Simulation summary

Compound & Symmetry & Case & measured & Method & Result \\
\hline
SeO2 & P212121 & +2.4% shear strain between [100] and [001] & - & DFT (LDA) & calculated band-gap energy 3.3 eV \\
PbZrO3 & Amm2 & - & a = 4.134, b = 5.89, c = 5.897 Å (diffraction, on the paper's own axes); PbZrO3 (Pbam): density 8.3 g/cm³ & hybrid DFT (HSE06) & lattice constant a 4.129 Å; b lattice parameter 5.877 Å; lattice parameter c 6.014 Å; ρ 7.885 g/cm³; average nearest-neighbor distance 2.090 Å; shortest Pb nearest-neighbour distance 2.331 Å \\
Nb2O5 & C2/m & +3% shear strain between [001] and [010] & unstrained Nb2O5 (phase not stated): band gap 3.4 eV (approximate) & DD-r²SCANH & calculated band-gap energy 5.1 eV \\
MoCu3Te4 & P-43m & - & - & PET-OMat-S (machine-learned potential) & mean atomic volume 26 Å3/atom \\
CF5NS2 & P-1 & -1% biaxial strain in the (100) plane & unstrained CF5NS2 (P-1): volume 15.72 Å³/atom (diffraction) & rev-vdW-DF2 & mean atomic volume 15 Å3/atom \\
Hg2Cd3Se3Te2 & Cm & - & - & Stillinger-Weber (force field) & bulk modulus B0 48 GPa \\
Ni9Co2Fe & P4/mmm & at 2 GPa & - & DFT (PBEsol) & (V − V0)/V0 -0.848 % \\
SnCuHf & P6_3/mmc & - & - & RPA@r²SCAN & relative total energy (P63mc phase taken as zero) 8.82 meV/atom \\